Computed values

## Fe₂AlB₂ MAB phase, +3.6% axial strain along [100] at fixed cross-section
SCAN results
magnetization M: 0.6 Bohr magnetons per atom
lab value: unstrained Fe2AlB2 (Cmmm): saturation moment per atom 0.48 μB (2 K, saturation magnetisation)

## Sc2PbZrO6 (R3)
PBEsol results
E_form: -3.1 eV per atom

## tetragonal Ru₂CoPt₄Cu (P4/mmm), biaxially strained by -1% in the (001) plane
PBEsol results
remark: doubtful
magnetocrystalline anisotropy K per atom (K > 0 for an easy axis): -0.150 meV/atom

## rhombohedral Ag₂O (R-3m), biaxially strained by +1.2% in the (0001) plane
r2SCAN+rVV10 results
density of states within about 0.2 eV of the Fermi energy: 0.640 states/eV per atom

## tetragonal Lu₅Se₄S (I4/mmm), biaxially strained by -2% in the (001) plane
PET-MAD-S 1.6 (machine-learned potential) results
total energy per atom referenced to zero strain: 13.63 meV/atom
mean in-plane normal stress in the tension-positive convention: -5.303 GPa

## monoclinic C₁₂H₈AuN₅O₃ (C2), biaxially strained by -0.75% in the (001) plane
r2SCAN+D4+SOC results
total energy per atom referenced to zero strain: 0.183 meV/atom
mean in-plane normal stress in the tension-positive convention: -0.286 GPa

## orthorhombic VBr₂I (Ama2), 90° spin spiral
HSE06+D3(BJ) results
magnetization M: 0.0 Bohr magnetons per atom

## tetragonal YPt₂Ge₂ (P4/nmm)
r2SCAN results
remark: without LO-TO splitting
highest phonon wavenumber at q = 0 (without LO–TO splitting): 258 cm⁻¹

## monoclinic HfZrMo₄O₁₆ (Pm), biaxially strained by +1.6% in the (001) plane
r2SCAN results
total energy per atom referenced to zero strain: 2.827 meV/atom
mean in-plane normal stress in the tension-positive convention: 1.710 GPa

## PbZnSe2 (Pmc21)
MACE-MPA-0 (machine-learned potential) results
remark: without LO-TO splitting
highest phonon wavenumber at q = 0 (without LO–TO splitting): 194 cm⁻¹

## monoclinic TaTiCo₂ (P2₁/m)
r2SCAN results
density of states within about 0.2 eV of the Fermi energy: 0.714 states/eV per atom

## orthorhombic MnFePdNi₅ (Amm2)
r2SCAN results
longitudinal wave speed c_L in a polycrystal: 5.905 km s⁻¹
polycrystalline transverse sound velocity: 3.219 km s⁻¹
Debye temperature from elastic constants: 471.3 K

## hexagonal NaNbSe₂ (P-6m2)
HISS+SOC results
calculated bandgap energy: 0.9 eV

## rhombohedral In₅N₄P (R3m), uniaxial strain ∥ [11-20]: +1%
PET-MAD-S 1.6 (machine-learned potential) results
cell volume per atom: 17 A^3/atom

## orthorhombic ZrIrSi (Pnma)
r2SCAN results
unit-cell parameter a: 6.568 Å
lattice constant b: 3.962 Å
unit cell dimension c: 7.395 Å
crystallographic density D_x: 10.75 g/cc
average nearest-neighbor distance: 2.566 Å
lab value: a = 6.557, b = 3.942, c = 7.413 Å (orthorhombic Co2Si-type, Pnma setting, powder X-ray diffraction, on the paper's own axes)

## monoclinic Ti₂ZrMoSe₈ (C2/m), biaxially strained by +1.5% in the (100) plane
r2SCAN+rVV10 results
unit-cell parameter a: 12.15 Å
lattice constant b: 7.268 Å
unit cell dimension c: 6.293 Å
crystallographic density D_x: 5.468 g/cc
average nearest-neighbor distance: 2.578 Å
smallest first-neighbour distance of selenium: 2.551 Å